First-principles data

DFT (PBEsol) gives the (110) surface of CoNi2Cu2 (I4/mmm) (7.0 Å film) a vacuum work function of 4.83 eV.

DFT (PBEsol) predicts that the (010) surface of FeB-type TiSi (Pnma) (5.4 Å film) has a density of states within about 0.2 eV of the Fermi energy of 0.622 states/eV per atom.

HSE06 hybrid DFT gives Sc₂InN₃ (101̄0) (P3̄m1, no. 164) (slab thickness = 11.2 Å) a theoretical direct band gap of 0.900 eV.

DFT (PBEsol) predicts that CoNiCu (110) (I4mm, no. 107) (slab thickness = 7.0 Å) has a density of states within about 0.2 eV of the Fermi energy of 1.090 states/eV per atom, a spin polarization near the Fermi level of -65.62 % and a highest spin magnetic moment among all atomic sites of 1.849 Bohr magnetons.

DFT-LDA gives the (311) surface of PdAl2 (Fm-3m) (3.6 Å film) (remark: doubtful: it includes the strain energy of another functional's geometry) a surface energy of 1.76 J/m2.

DFT-LDA gives Hg₂SSe (101̄0) (P6₃mc, no. 186) (slab thickness = 3.8 Å) a conduction band minimum below the vacuum level of 4.68 eV.

As measured, bulk InN (P63mc) has a band gap of 0.7 eV (photoluminescence). vdW-DF-cx gives the (11-20) surface of wurtzite InN (P63mc) (7.1 Å film) a theoretical direct band gap of 0.729 eV.

DFT (PBE) predicts that CoPtAl₂ (110) (P4/mmm, no. 123) (slab thickness = 8.5 Å) has a vacuum work function of 4.86 eV.

PET-OMAD-S (machine-learned potential) predicts that the (11-20) surface of AlCu (R-3m) (5.5 Å film) has a surface energy of 1.39 J/m2.

r2SCAN meta-GGA predicts that a cobalt dopant on a platinum site in half-Heusler YPtBi (1-in-8 replacement) has an a-axis lattice constant of 6.677 angstrom, a mean distance between the dopant and its 8 nearest neighbours of 2.815 angstrom and a per-atom volume change ΔV/V0 of -1.282 %.

PW91 gives SnSi₅ (010) (Imm2, no. 44) (17.8-Å-thick slab passivated with hydrogen) (remark: doubtful: it includes the strain energy of another functional's geometry) a surface energy γ relative to the bulk crystal and gas-phase H₂ of 0.125 J/m2.

vdW-DF-cx gives GaBNSb (112̄0) (P3m1, no. 156) (slab thickness = 3.4 Å) a theoretical electronic band gap of 1.51 eV.

MACE-MPA-0+D3(BJ) (machine-learned potential) gives GeSiN₂O (001) (P2₁, no. 4) (slab thickness = 19.2 Å) a surface energy of 1.64 J/m2.

DFT (PBE) predicts that a tantalum dopant on a tungsten site in TiWCS (P6̄m2, no. 187) (1-in-8 replacement) (remark: doubtful: it includes the strain energy of another functional's geometry) has an energy of substitution of -1.63 eV.

r2SCAN meta-GGA gives A15 Zr₃Sn a density of states within about 0.4 eV of the Fermi energy of 1.214 states/eV per atom.

PBE+D3(BJ) gives an atomically thin sheet of W₄SeTe₇ (Pm, no. 6) (1-layer slab) an avg. NN distance rNN of 2.716 angstrom, an out-of-plane distance between the outermost atoms of 10.82 angstrom, an a-axis lattice constant of 3.442 angstrom and a b lattice parameter of 6.186 angstrom.

Measurements on In0.5Ga0.5N (alloy, wurtzite, P63mc) find a band gap of 1.75 eV (film, 295 K, optical absorption). PBE0 gives InGaN₂ (P3m1, no. 156) (+2.4% biaxial strain in the (0001) plane, indexed on the ordered cell) a theoretical largest spacing between adjacent energy levels near the Fermi level of 2.079 eV and a theoretical energy gap between occupied and unoccupied states of 2.079 eV.

DFT (PBEsol) predicts that Cu₄ICl₃ (P4̄3m, no. 215) (remark: doubtful) has a direction-averaged n(0) of 2.509.

Experiment gives Si (phase not stated) a band gap of 1.12 eV (298 K, indirect, bulk). HSE06 hybrid DFT predicts that Si (C2/m, no. 12) has a theoretical electronic band gap of 0.87 eV.

rSCAN gives a neutral manganese vacancy in MnS (R3̄m, no. 166) (manganese-rich, 28 atoms/cell) (remark: doubtful: it includes the strain energy of another functional's geometry) a ΔEf of 2.48 eV.

In experiments on bulk GeS (Pnma), the smallest direct gap is 1.6 eV (single crystal, room-temperature absorption). GLLB-SC gives an atomically thin sheet of GeS (R3m, no. 160) (number of layers: 2) a theoretical direct band gap of 2.863 eV.

MACE-MPA-0 (machine-learned potential) predicts that neutral lithium in an interstitial position in NbWSe₄ (Pmmn, no. 59) (24-atom supercell, elemental reference states) (remark: doubtful: it includes the strain energy of another functional's geometry) has a ΔEf of -0.74 eV.

DFT-LDA predicts that Ca₂SeTe (112̄0) (R3̄m, no. 166) (slab thickness = 4.4 Å) has a valence band maximum below the vacuum level of 4.82 eV.

DFT (PBE) predicts that an indium dopant on an aluminum site (site 2 of 2) in SrCaAl₄Si₄ (P2/m, no. 10) (doped with 25% indium) has an a-axis lattice constant of 7.344 angstrom, a b lattice parameter of 4.261 angstrom, a unit-cell parameter c of 7.322 angstrom, a mean distance between the dopant and its 4 nearest neighbours of 2.671 angstrom and a per-atom volume change ΔV/V0 of 3.718 %.